Measurements on AgI (P63mc) find a C33 of 35.4 GPa (wurtzite, 298 K), a C44 of 3.7 GPa (wurtzite, 298 K) and a C66 of 3.99 GPa (wurtzite, 298 K). r²SCAN+D4 gives wurtzite silver iodide an elastic constant C33 of 41.8 GPa, an elastic constant C44 of 3.8 GPa and an elastic constant C66 of 4.1 GPa. In the lab, CdSe (P63mc) shows a C33 of 83.6 GPa (hexagonal), a C44 of 13 GPa (hexagonal, 298 K, ultrasound) and a C66 of 14.5 GPa (wurtzite). vdW-DF2 gives wurtzite cadmium selenide an elastic constant C33 of 63.8 GPa, an elastic constant C44 of 10.5 GPa and an elastic constant C66 of 11.9 GPa. DFT (LDA) gives antifluorite diberyllium boride an elastic constant C33 of 277 GPa, an elastic constant C44 of 143 GPa and an elastic constant C66 of 143 GPa. r²SCANh predicts that olivine cobalt orthosilicate has an elastic constant C33 of 315 GPa, an elastic constant C44 of 69.5 GPa and an elastic constant C66 of 55.3 GPa. When EuO (Fm-3m) is measured, the C44 is 54 GPa (ultrasonic velocity). revPBE+D3 gives rock-salt europium monoxide an elastic constant C33 of 217 GPa, an elastic constant C44 of 54.5 GPa and an elastic constant C66 of 54.5 GPa. PBE+D3 predicts that Ti2GeC MAX phase (P63/mmc) has an elastic constant C33 of 317 GPa, an elastic constant C44 of 134 GPa and an elastic constant C66 of 114 GPa. r²SCAN+D3 gives cubic barium hexaboride (BaB6) (Pm-3m) an elastic constant C33 of 406 GPa, an elastic constant C44 of 117 GPa and an elastic constant C66 of 117 GPa. r²SCANh predicts that alpha-Li2IrO3 (C2/m) has an elastic constant C33 of 199 GPa, an elastic constant C44 of 55.4 GPa and an elastic constant C66 of 103 GPa. Experiment gives Tm (P63/mmc) a C33 of 81.5 GPa (ultrasonic velocities at room temperature) and a C44 of 28.2 GPa (ultrasonic velocities at room temperature). RPBE gives hcp thulium (P6_3/mmc) an elastic constant C33 of 84.9 GPa, an elastic constant C44 of 27.8 GPa and an elastic constant C66 of 27.8 GPa. BEEF-vdW gives hexagonal Ti2CS (P6_3/mmc) an elastic constant C33 of 350 GPa, an elastic constant C44 of 158 GPa and an elastic constant C66 of 116 GPa. In the lab, EuSe (Fm-3m) shows a C44 of 22.8 GPa (cubic, 77 K). r²SCAN+D4 gives rock-salt europium selenide (Fm-3m) an elastic constant C33 of 126 GPa, an elastic constant C44 of 24.4 GPa and an elastic constant C66 of 24.4 GPa. Experiment gives Mg3Al2Si3O12 (Ia-3d) a C44 of 92 GPa (pyrope, single crystal, 298 K, adiabatic). optB88-vdW gives cubic Mg3Al2Si3O12 (Ia-3d) an elastic constant C33 of 283 GPa, an elastic constant C44 of 85.9 GPa and an elastic constant C66 of 85.9 GPa. LAK predicts that monoclinic manganese tetraboride (MnB4) (P2_1/c) has an elastic constant C33 of 535 GPa, an elastic constant C44 of 257 GPa and an elastic constant C66 of 244 GPa. B3LYP predicts that chalcopyrite CuGaS2 (I-42d) has an elastic constant C33 of 103 GPa, an elastic constant C44 of 51.3 GPa and an elastic constant C66 of 50.0 GPa. In experiments on CoPt3 (Pm-3m), the C44 is 102 GPa (L12 ordered (Cu3Au type), single crystal, 300 K, inelastic neutron scattering). r²SCAN+D3 gives CoPt3 (Pm-3m) an elastic constant C33 of 355 GPa, an elastic constant C44 of 126 GPa and an elastic constant C66 of 126 GPa. When CsBr (Pm-3m) is measured, the C44 is 7.6 GPa (CsCl type, single crystal, 286 K). r²SCAN+D3 predicts that B2 cesium bromide has an elastic constant C33 of 32.1 GPa, an elastic constant C44 of 9.6 GPa and an elastic constant C66 of 9.6 GPa. BLYP gives spinel CdCr2Se4 (Fd-3m) an elastic constant C33 of 81.1 GPa, an elastic constant C44 of 32.6 GPa and an elastic constant C66 of 32.6 GPa. DFT-PBE predicts that half-Heusler hafnium nickel tin has an elastic constant C33 of 238 GPa, an elastic constant C44 of 73.2 GPa and an elastic constant C66 of 73.2 GPa. LAK gives niobium iron antimonide half-Heusler an elastic constant C33 of 328 GPa, an elastic constant C44 of 71.0 GPa and an elastic constant C66 of 71.0 GPa. Measurements on Li2B4O7 (I41cd) find a C33 of 54.7 GPa (single crystal, 298 K, plate resonance), a C44 of 57.8 GPa (single crystal, 298 K) and a C66 of 46.7 GPa (tetragonal (4mm), single crystal). DFT-PBEsol gives tetragonal lithium tetraborate (Li2B4O7) (I4_1cd) an elastic constant C33 of 37.9 GPa, an elastic constant C44 of 52.2 GPa and an elastic constant C66 of 54.9 GPa. BEEF-vdW gives PbBrF (P4/nmm) an elastic constant C33 of 11.0 GPa, an elastic constant C44 of 9.3 GPa and an elastic constant C66 of 20.5 GPa. In experiments on NbN (Fm-3m), the C44 is 117 GPa (295 K, neutron scattering). PBE+D3 predicts that delta-niobium nitride has an elastic constant C33 of 735 GPa, an elastic constant C44 of 75.6 GPa and an elastic constant C66 of 75.6 GPa. Experimentally, AgGaSe2 (I-42d) has a C33 of 70.7 GPa (inelastic neutron scattering), a C44 of 21.2 GPa (inelastic neutron scattering) and a C66 of 24.7 GPa (inelastic neutron scattering). DFT-PBEsol predicts that chalcopyrite AgGaSe2 (I-42d) has an elastic constant C33 of 70.8 GPa, an elastic constant C44 of 23.1 GPa and an elastic constant C66 of 29.0 GPa. BLYP gives zircon-type yttrium chromate(V) an elastic constant C33 of 274 GPa, an elastic constant C44 of 44.6 GPa and an elastic constant C66 of 17.7 GPa. vdW-DF2 predicts that ZrGeO4 (I41/a) has an elastic constant C33 of 246 GPa, an elastic constant C44 of 63.1 GPa and an elastic constant C66 of 97.5 GPa. Experiment gives Tl3AsSe3 (R3m) a C33 of 37.2 GPa (acoustic velocity) and a C44 of 8.15 GPa (acoustic velocity). rev-vdW-DF2 gives rhombohedral thallium arsenic selenide (Tl3AsSe3) (R3m) an elastic constant C33 of 30.9 GPa, an elastic constant C44 of 7.4 GPa and an elastic constant C66 of 6.6 GPa. Measurements on AgBr (Fm-3m) find a C44 of 7.2 GPa (bromyrite, single crystal, 299 K). revPBE predicts that bromargyrite (silver bromide) has an elastic constant C33 of 37.8 GPa, an elastic constant C44 of 7.6 GPa and an elastic constant C66 of 7.6 GPa. PBE0 predicts that cubic rhodium triarsenide (RhAs3) (Im-3) has an elastic constant C33 of 266 GPa, an elastic constant C44 of 85.9 GPa and an elastic constant C66 of 85.9 GPa. vdW-DF3-opt2 predicts that cubic rubidium borohydride (F-43m) has an elastic constant C33 of 40.0 GPa, an elastic constant C44 of 5.4 GPa and an elastic constant C66 of 5.4 GPa. B3LYP gives Fe4O5 (Cmcm) (remark: perhaps far from converged in the k-mesh) an elastic constant C33 of 244 GPa, an elastic constant C44 of 73.5 GPa and an elastic constant C66 of 65.6 GPa. Experiment gives Mn3Sn (P63/mmc) a C33 of 165.3 GPa (hexagonal kagome, antiferromagnetic, single crystal, 300 K, resonant ultrasound spectroscopy), a C44 of 52 GPa (hexagonal kagome, antiferromagnetic, single crystal, 300 K, resonant ultrasound spectroscopy) and a C66 of 50.8 GPa (hexagonal kagome, antiferromagnetic, single crystal, 300 K, resonant ultrasound spectroscopy). DFT-r2SCAN predicts that hexagonal Mn3Sn (P6_3/mmc) has an elastic constant C33 of 152 GPa, an elastic constant C44 of 41.9 GPa and an elastic constant C66 of 40.6 GPa. Measurements on Cu3Au (Pm-3m) find a C44 of 66.3 GPa (fcc, single crystal, ordered). r²SCANh gives L12 Cu3Au an elastic constant C33 of 190 GPa, an elastic constant C44 of 74.4 GPa and an elastic constant C66 of 74.4 GPa.